Computed values

r²SCAN+U predicts that BaYFeO4 (Pnma) has a volume of 13.8 Å³/atom. When it is measured, the volume is 13.70 Å³/atom (295 K, diffraction).